DFT results

According to DFT-HSE06, the Cl_F defect in cubic RbBaRhF6 (space group F-43m, no. 216) (16.7% Cl doping) has a calculated largest energy gap near the Fermi level of 4.093 eV and a calculated HOMO-LUMO energy gap ΔEHL of 4.093 eV.
At the DFT-PBEsol level, a neutral O vacancy in anatase TiO2 (space group I41/amd) (30-atom cell) (remark: doubtful: the cell isn't fully relaxed) shows a calculated largest energy gap near the Fermi level of 2.493 eV and a calculated HOMO-LUMO energy gap ΔEHL of 0.000 eV. When undoped TiO2 (anatase, I41/amd) is measured, the band gap is 3.2 eV (bulk).
At the rMS-RPBEl level, triclinic Ag2HgSe2 (space group P-1, no. 2) shows a calculated largest energy gap near the Fermi level of 0.715 eV and a calculated HOMO-LUMO energy gap ΔEHL of 0.715 eV.
At the DFT-HSE06 level, the Sb_Ga defect (site 1 of 2) in monoclinic InGaAlP3 (space group Pm, no. 6) (1/4 substitution) shows a calculated largest energy gap near the Fermi level of 0.307 eV.
At the M05 level, Ag2TeS2Se (space group Cc) shows a calculated largest energy gap near the Fermi level of 3.339 eV and a calculated HOMO-LUMO energy gap ΔEHL of 3.339 eV.
According to LAK, Cd substituting for Na in RbNaS (space group P4/nmm) (1 in 8) has a calculated largest energy gap near the Fermi level of 2.481 eV and a calculated HOMO-LUMO energy gap ΔEHL of 0.000 eV.
At the HSE06+D3(BJ) level, the V_S^0 defect (site 1 of 2) in orthorhombic TeS (space group P212121, no. 19) (supercell of 32 atoms) shows a calculated largest energy gap near the Fermi level of 1.399 eV and a calculated HOMO-LUMO energy gap ΔEHL of 1.399 eV.
According to DD-r²SCANH, cubic Ca6PtO8 (space group Fm-3m, no. 225) has a calculated largest energy gap near the Fermi level of 4.656 eV and a calculated HOMO-LUMO energy gap ΔEHL of 4.656 eV.
At the GW (G0W0@r²SCAN) level, monoclinic Cd3Hg2Te5 (space group Cm, no. 8) shows a calculated largest energy gap near the Fermi level of 0.608 eV and a calculated HOMO-LUMO energy gap ΔEHL of 0.608 eV.
At the DD-r²SCANH level, the H_i^0 defect in tetragonal Li2CaHfF8 (space group I-4, no. 82) (supercell of 24 atoms) shows a calculated largest energy gap near the Fermi level of 8.098 eV, a calculated HOMO-LUMO energy gap ΔEHL of 8.098 eV, a total spin moment per cell of 1 μB and a largest local spin magnetic moment μ_spin of 0.741 μB.
According to DFT-HSE06, the V_Pd^0 defect in orthorhombic CsRbPdS2 (space group Imm2, no. 44) (supercell of 35 atoms) (remark: doubtful) has a calculated largest energy gap near the Fermi level of 1.332 eV.
At the N12 level, trigonal NaCuClI (space group P3m1, no. 156) shows a calculated largest energy gap near the Fermi level of 1.898 eV and a calculated HOMO-LUMO energy gap ΔEHL of 1.898 eV.
At the DFT-PBEsol level, the S_F defect in tetragonal SrCrF4 (space group I4/mcm, no. 140) (1/16 substitution) shows a calculated largest energy gap near the Fermi level of 0.813 eV and a calculated HOMO-LUMO energy gap ΔEHL of 0.813 eV.
At the HISS level, Sc2CoSnO6 (space group R3) shows a calculated largest energy gap near the Fermi level of 5.216 eV, a calculated HOMO-LUMO energy gap ΔEHL of 5.216 eV and a largest local spin magnetic moment μ_spin of 2.710 μB.
According to HISS, M-type GdTaO4 (space group C2/c) has a calculated largest energy gap near the Fermi level of 6.462 eV, a calculated HOMO-LUMO energy gap ΔEHL of 6.462 eV and a largest local spin magnetic moment μ_spin of 6.938 μB.
At the DFT-HSE06 level, the Sb_Te defect (site 2 of 4) in triclinic Cd7Se3Te4 (space group P1, no. 1) (1/8 substitution) shows a calculated largest energy gap near the Fermi level of 0.864 eV and a calculated HOMO-LUMO energy gap ΔEHL of 0.000 eV.
According to DFT-HSE06, the V_S^0 defect (site 5 of 6) in a sheet of Sb3AsS6 (supercell of 40 atoms) has a calculated largest energy gap near the Fermi level of 1.283 eV and a calculated HOMO-LUMO energy gap ΔEHL of 1.283 eV.
According to DFT-HSE06, the Tl_Cd defect in tetragonal MgCdHg2S4 (space group I-42m, no. 121) (1/8 substitution) has a calculated largest energy gap near the Fermi level of 1.117 eV and a largest local spin magnetic moment μ_spin of 0.144 μB.
At the DFT-r2SCAN level, the Cd_Tl defect in rhombohedral KTlI2 (space group R-3m, no. 166) (1/7 substitution) shows a calculated largest energy gap near the Fermi level of 1.641 eV and a calculated HOMO-LUMO energy gap ΔEHL of 0.603 eV.
According to AK13, the Mn_Sc^0 defect in orthorhombic Sc2MnTeO8 (space group Cmmm, no. 65) (supercell of 24 atoms) has a calculated largest energy gap near the Fermi level of 0.453 eV and a calculated HOMO-LUMO energy gap ΔEHL of 0.453 eV.
According to evGW0@PBEsol, tetragonal CdZn3Se4 (space group P-4m2, no. 115) has a calculated largest energy gap near the Fermi level of 1.844 eV and a calculated HOMO-LUMO energy gap ΔEHL of 1.844 eV. Experimentally, CdZn3Se4 (alloy, F-43m) has a band gap of 2.46 eV (film, 15 K, photoluminescence).
At the GW (G0W0@r²SCAN) level, the Ag_Zr defect in tetragonal ZrO2 (1/8 substitution) shows a calculated largest energy gap near the Fermi level of 2.906 eV and a calculated HOMO-LUMO energy gap ΔEHL of 1.351 eV. Measurements on undoped ZrO2 (tetragonal, P42/nmc) find a band gap of 5.8 eV.
According to DFT-HSE06, the Hg_In defect (site 3 of 3) in monoclinic In2AlAs3 (space group C2, no. 5) (25% Hg doping) has a calculated largest energy gap near the Fermi level of 0.659 eV and a calculated HOMO-LUMO energy gap ΔEHL of 0.000 eV.
According to DFT-HSE06, hexagonal SrZnOTe (space group P63mc, no. 186) has a calculated largest energy gap near the Fermi level of 2.904 eV and a calculated HOMO-LUMO energy gap ΔEHL of 2.904 eV.
At the DFT-HSE06 level, orthorhombic Mg3MnO4 (space group Pmmm, no. 47) shows a calculated largest energy gap near the Fermi level of 3.934 eV, a calculated HOMO-LUMO energy gap ΔEHL of 3.934 eV and a largest local spin magnetic moment μ_spin of 4.519 μB.
At the HSE12s level, the As_Se defect in tetragonal BiSeO (space group I4/mmm, no. 139) (1/10 substitution) shows a calculated largest energy gap near the Fermi level of 0.490 eV, a calculated HOMO-LUMO energy gap ΔEHL of 0.000 eV, a total spin moment per cell of 1 μB and a largest local spin magnetic moment μ_spin of 0.216 μB.
At the DFT-HSE06 level, the Te_Na^0 defect in tetragonal Rb5NaO2Te (space group P4/mmm, no. 123) (supercell of 36 atoms) (remark: doubtful) shows a calculated largest energy gap near the Fermi level of 1.063 eV.
At the DFT-HSE06 level, the Na_Ca defect in monoclinic Ca2MoO5 (space group C2, no. 5) (1/8 substitution) shows a calculated largest energy gap near the Fermi level of 2.628 eV, a calculated HOMO-LUMO energy gap ΔEHL of 2.628 eV, a total spin moment per cell of 1 μB and a largest local spin magnetic moment μ_spin of 0.576 μB.
According to DFT-HSE06, the Sr_Y defect in monoclinic YSc4AlN6 (space group P2/m, no. 10) (1/4 substitution) has a calculated largest energy gap near the Fermi level of 1.357 eV and a calculated HOMO-LUMO energy gap ΔEHL of 0.000 eV.
At the DFT-r2SCAN level, the Se_Te defect (next to 4 Cd) in orthorhombic Cd3HgTe4 (space group Amm2, no. 38) (1/16 substitution) shows a calculated largest energy gap near the Fermi level of 0.615 eV and a calculated HOMO-LUMO energy gap ΔEHL of 0.615 eV. In experiments on Cd0.75Hg0.25Te (alloy, F-43m), the optical gap is 1.03 eV (film, electrodeposited, annealed at 300 C, optical absorption).
According to DFT-HSE06, tetragonal BaMgAsH (space group P4/nmm, no. 129) has a calculated largest energy gap near the Fermi level of 2.016 eV and a calculated HOMO-LUMO energy gap ΔEHL of 2.016 eV.
At the DFT-HSE06 level, the Br_O defect in rhombohedral Sr4IrO6 (space group R-3c, no. 167) (1/24 substitution) shows a calculated largest energy gap near the Fermi level of 1.739 eV, a calculated HOMO-LUMO energy gap ΔEHL of 1.430 eV, a total spin moment per cell of 3 μB and a largest local spin magnetic moment μ_spin of 0.581 μB.